compound  space group  method  result
BaNdO(BO3)  P-6m2  the Hubbard-I limit (on PBEsol, with multiplets scaled to measurement)  valency of the f-element ion within the Hubbard-I approximation 3; energy cost of promoting an electron from the occupied bands into the f states within Hubbard-I 5.0 eV
YbAg₄ intermetallic  I4/m, no. 87  the Hubbard-I limit (on PBEsol, with multiplets scaled to measurement)  valency of the f-element ion within the Hubbard-I approximation 2
LiYbCu2P2  P-3m1  the Hubbard-I limit (on PBEsol, with multiplets scaled to measurement)  valency of the f-element ion within the Hubbard-I approximation 3; energy cost of promoting an electron from the occupied bands into the f states within Hubbard-I 0.6 eV